Calculated properties

| crystal | space group | case | theory | result | expt. |
|---|---|---|---|---|---|
| Pb2NiO4 | P-1 | - | r2SCAN+U | calculated bandgap 1.24 eV | - |
| iron titanium silicide (Fe₂TiSi) | Fm-3m, cubic | - | r2SCAN | D_calc 6.93 g cm⁻³; E_hull (compound itself excluded from the hull) -39 meV atom⁻¹; cohesive energy 5.20 eV/atom | - |
| AgBaF6 | C2/m | - | r2SCAN | calculated bandgap 0.54 eV | - |
| lithium gold antimonide (Li₂AuSb) | F-43m, cubic | - | HSE06 | calculated bandgap 0.00 eV | - |
| magnesium zinc oxide (MgZnO₂) | Cm, monoclinic | - | HSE06 | calculated lowest direct bandgap 3.83 eV; D_calc 4.26 g cm⁻³; E_hull (compound itself excluded from the hull) 41 meV atom⁻¹ | MgZnO2 (alloy, P63mc): band gap 4.5 eV (film) |
| ZnFeOCl₃ | P-4m2, tetragonal | double counting: following, kelvin: 600 | PBEsol+DMFT at 600 K, paramagnetic | calculated paramagnetic-phase band gap from dynamical mean-field theory 4.2 eV; DMFT long-time local moment along one axis in the paramagnetic state, maximum over sites 4.7 Bohr magnetons; largest instantaneous local magnetic moment along one axis from DMFT 4.74 Bohr magnetons | - |
| copper magnesium gallium sulfide (CuMg₂GaS₄) | Pmn2₁, orthorhombic | - | HSE06 | calculated bandgap 3.08 eV | - |
| nickel uranium fluoride (NiUF₆) | R-3, rhombohedral | - | r2SCAN+rVV10 | formation energy -3.31 eV/atom | - |
| Lu-Au compound Lu₂Au | Pnma, orthorhombic | - | r2SCAN | magnetic moment 0.00 μB per atom | - |
| Sc-Zr-In compound Sc₃Zr₂In₃ | P6₃/mcm, hexagonal | - | r2SCAN | shear modulus 40 GPa; Young's modulus E 103 GPa | - |
| Y5Fe2Te2 | Cmcm | - | r2SCAN | calculated bandgap 0.00 eV | - |
| lithium manganese scandium selenide (LiMn₂ScSe₄) | P2₁/c, monoclinic | - | r2SCAN+rVV10 | formation energy -1.35 eV/atom | - |
| Si₂O₃F₂ | Fdd2, orthorhombic | - | r2SCAN | formation energy -3.14 eV/atom | - |
| cesium potassium phosphide (CsK₂P) | Fm-3m, cubic | compare: mixture | BEEF-vdW | formation energy calculated with the BEEF-vdW functional -0.178 eV/atom; σ(ΔEf) over the BEEF-vdW ensemble 0.167 eV/atom; ensemble error estimate for the energy with respect to the mixture of competing phases 14 meV atom⁻¹; proportion of ensemble members predicting it to be more stable than the competing-phase mixture 0.0 % | - |
| cubic Laves phase GdPt₂ | - | - | r2SCAN | B0 175 GPa | - |
| lithium tungsten fluoride (LiWF₄) | Cmmm, orthorhombic | - | r2SCAN+U | maximum magnetic moment on an individual atom 1.48 Bohr magnetons; volume magnetization μ0M 0.48 T; energy advantage of parallel spin alignment over the best alternative arrangement 0.9 meV per magnetic atom | - |
| Tl2CdSiTe4 | I-42m | - | r2SCAN+rVV10 | formation energy -0.35 eV/atom | - |
| barium cadmium hafnium selenide (BaCdHf₂Se₆) | P-31m, trigonal | - | HSE06 | calculated bandgap 2.04 eV | - |
| 4H-BaMnO3 | P63/mmc | - | r2SCAN | D_calc 6.31 g cm⁻³; E_hull (compound itself excluded from the hull) 13 meV atom⁻¹; cohesive energy 5.36 eV/atom | BaMnO3 (β, hexagonal, P63/mmc): density 6.07 g/cm³ (pycnometry) |
| BaAuF | P21/m | - | PBE | D_calc 7.68 g cm⁻³; E_hull (compound itself excluded from the hull) 86 meV atom⁻¹; cohesive energy 4.27 eV/atom | - |
| SiOCl₂ | C2/m, monoclinic | - | r2SCAN+D4 | D_calc 1.92 g cm⁻³; E_hull (compound itself excluded from the hull) 197 meV atom⁻¹ | - |
| Ruddlesden–Popper Sr₃V₂O₇ | - | - | r2SCAN+U | D_calc 5.24 g cm⁻³; E_hull (compound itself excluded from the hull) -2 meV atom⁻¹ | - |
| Fe(NH3)(NH2)Cl | P1 | - | r2SCAN+rVV10 | calculated bandgap 1.15 eV | - |
| potassium technetium chloride (K₂TcCl₆) | Fm-3m, cubic | - | r2SCAN linear response, mean field | mean-field Néel temperature T_N from linear-response theory 26 K | - |
| ReO3 | P6322 | - | PBE | formation energy -1.56 eV/atom | ReO3 (Pm-3m): formation enthalpy -605 kJ/mol (298 K) |
| perovskite CaIrO₃ | - | - | r2SCAN+rVV10 | maximum magnetic moment on an individual atom 0.46 Bohr magnetons; volume magnetization μ0M 0.20 T; absolute spin polarisation at the Fermi level 80 %; energy advantage of parallel spin alignment over the best alternative arrangement 6 meV per magnetic atom | CaIrO3 (Cmcm): saturation moment per atom 0.008 μB (polycrystal, 5 K, SQUID magnetometry) |
| ZnPS₃ | I4₁, tetragonal | - | r2SCAN | magnetic moment 0.00 μB per atom | - |
| lead platinum iodide (PbPt₂I₆) | C2/m, monoclinic | - | r2SCAN+rVV10 | volume per atom 38.5 Å3/atom | - |
| Si2N3H | Cmc21 | - | DD-r2SCANH | calculated bandgap 7.83 eV | - |
| sodium barium iridium oxide (Na₂Ba₂Ir₂O₉) | P-3m1, trigonal | - | r2SCAN | volume per atom 13.3 Å3/atom | - |
| NaTiF4 | P21/c | - | HSE06 | calculated lowest direct bandgap 3.61 eV | - |
| TlHg2SbTe4 | R-3m | - | r2SCAN with spin-orbit coupling | signed inversion gap at the r2SCAN level (positive if normal, negative if inverted) 0.67 eV | - |